CaFeSi2O6 in C2/c by r2SCAN => formation energy per atom -2.80 eV atom⁻¹ [expt.: formation enthalpy = -2840 kJ/mol (298.15 K, critical compilation of experimental data)]